DFT results

- AlNi12Si3 (P4/mmm): MACE-MPA-0 (machine-learned potential) (remark: without LO-TO splitting) highest phonon wavenumber at q = 0 (without LO–TO splitting) 310 1/cm
- sulphur (S) (I4/mmm), at 3 gigapascals: HSE06+D3(BJ) (remark: without LO-TO splitting) highest phonon wavenumber at q = 0 (without LO–TO splitting) 786 1/cm [experiment: S (Fddd) at ambient pressure: highest zone-centre phonon 476.8 cm⁻¹ (vibrational spectroscopy below 20 K)]
- TaFe2Al (P4/mmm): PBEsol (remark: without LO-TO splitting) highest phonon wavenumber at q = 0 (without LO–TO splitting) 385 1/cm
- Li3N (P6/mmm), -1% biaxial strain in the (0001) plane: PBEsol (remark: without LO-TO splitting) highest phonon wavenumber at q = 0 (without LO–TO splitting) 675 1/cm
- titanium(IV) sulfide (TiS2), free-standing 2D crystal, in-plane strain: +2%, biaxial: GFN1-xTB (tight binding) (remark: without LO-TO splitting) highest phonon wavenumber at q = 0 (without LO–TO splitting) 292 1/cm
- HgCuAgY3Al3 (P-6): PET-MAD-S 1.6 (machine-learned potential) (remark: without LO-TO splitting) highest phonon wavenumber at q = 0 (without LO–TO splitting) 286 1/cm
- InAl5SbAs5 (Pmm2): PBEsol (remark: without LO-TO splitting) highest phonon wavenumber at q = 0 (without LO–TO splitting) 368 1/cm
- Sn3STe2 (Cm): optB88-vdW (remark: without LO-TO splitting) highest phonon wavenumber at q = 0 (without LO–TO splitting) 184 1/cm
- Ni6TiGe6 (P6/mmm): PBEsol (remark: without LO-TO splitting) highest phonon wavenumber at q = 0 (without LO–TO splitting) 362 1/cm
- TiW2SiC4 (P3m1): PBEsol (remark: without LO-TO splitting) highest phonon wavenumber at q = 0 (without LO–TO splitting) 745 1/cm
- ScSbSeTe2 (R3m): PET-OMat-S+D3(BJ) (machine-learned potential) (remark: without LO-TO splitting) highest phonon wavenumber at q = 0 (without LO–TO splitting) 265 1/cm
- ZrCu (Pm-3m): r²SCAN (remark: without LO-TO splitting) highest phonon wavenumber at q = 0 (without LO–TO splitting) 155 1/cm
- Ru7Si2O12 (C2/c): MACE-MPA-0 (machine-learned potential) (remark: doubtful: it relaxed to a cell whose proportions differ from the given one's by over 8%; without LO-TO splitting) highest phonon wavenumber at q = 0 (without LO–TO splitting) 693 1/cm
- Ru2CuNiAl4 (P4mm): PET-OMat-S (machine-learned potential) (remark: without LO-TO splitting) highest phonon wavenumber at q = 0 (without LO–TO splitting) 372 1/cm
- SnRu6Hf (P4/mmm): PET-OMat-S (machine-learned potential) (remark: without LO-TO splitting) highest phonon wavenumber at q = 0 (without LO–TO splitting) 206 1/cm
- CaSr3O (Pm-3m): PBEsol (remark: without LO-TO splitting) highest phonon wavenumber at q = 0 (without LO–TO splitting) 181 1/cm
- BaSrRu2Rh4In8 (P2/m): PET-OMat-S (machine-learned potential) (remark: without LO-TO splitting) highest phonon wavenumber at q = 0 (without LO–TO splitting) 199 1/cm
- In3P2As (I-4m2): r²SCAN (remark: without LO-TO splitting) highest phonon wavenumber at q = 0 (without LO–TO splitting) 322 1/cm
- Ru2Ta (P6_422): PET-MAD-S 1.6 (machine-learned potential) (remark: without LO-TO splitting) highest phonon wavenumber at q = 0 (without LO–TO splitting) 240 1/cm
- TiPbH4 (R-3m): MACE-MPA-0 (machine-learned potential) (remark: without LO-TO splitting) highest phonon wavenumber at q = 0 (without LO–TO splitting) 1368 1/cm
- Sc2Ag2Cu2InSn (P-4m2): PBEsol (remark: without LO-TO splitting) highest phonon wavenumber at q = 0 (without LO–TO splitting) 232 1/cm
- Ni7Mo (P-6m2): PET-OMat-S (machine-learned potential) (remark: without LO-TO splitting) highest phonon wavenumber at q = 0 (without LO–TO splitting) 282 1/cm
- InAlP2 (P-4m2), +1% uniaxial strain along [001]: PBEsol (remark: without LO-TO splitting) highest phonon wavenumber at q = 0 (without LO–TO splitting) 410 1/cm
- NbMg2N3 (Cmce): PET-OMat-S (machine-learned potential) (remark: without LO-TO splitting) highest phonon wavenumber at q = 0 (without LO–TO splitting) 912 1/cm
- Y3Tl (Pm-3m): SevenNet-0 (machine-learned potential) (remark: without LO-TO splitting) highest phonon wavenumber at q = 0 (without LO–TO splitting) 124 1/cm
- Fe2Pt3Ni2 (R3m): MACE-MPA-0 (machine-learned potential) (remark: without LO-TO splitting) highest phonon wavenumber at q = 0 (without LO–TO splitting) 256 1/cm
- Co7Rh5 (P3m1): MACE-MPA-0 (machine-learned potential) (remark: without LO-TO splitting) highest phonon wavenumber at q = 0 (without LO–TO splitting) 257 1/cm
- C16H15 (P-1): r2SCAN+D3(BJ) (remark: without LO-TO splitting) highest phonon wavenumber at q = 0 (without LO–TO splitting) 3170 1/cm
- Ga5NiLa (P4/mmm): PBEsol (remark: without LO-TO splitting) highest phonon wavenumber at q = 0 (without LO–TO splitting) 220 1/cm
- MoCu2Se4 (I-42m): rev-vdW-DF2 (remark: without LO-TO splitting) highest phonon wavenumber at q = 0 (without LO–TO splitting) 326 1/cm
- Cu7Pt3 (Cm): PET-OMat-S (machine-learned potential) (remark: without LO-TO splitting) highest phonon wavenumber at q = 0 (without LO–TO splitting) 245 1/cm
- Ca3Al3Si2TaO14 (P321): PBEsol (remark: without LO-TO splitting) highest phonon wavenumber at q = 0 (without LO–TO splitting) 975 1/cm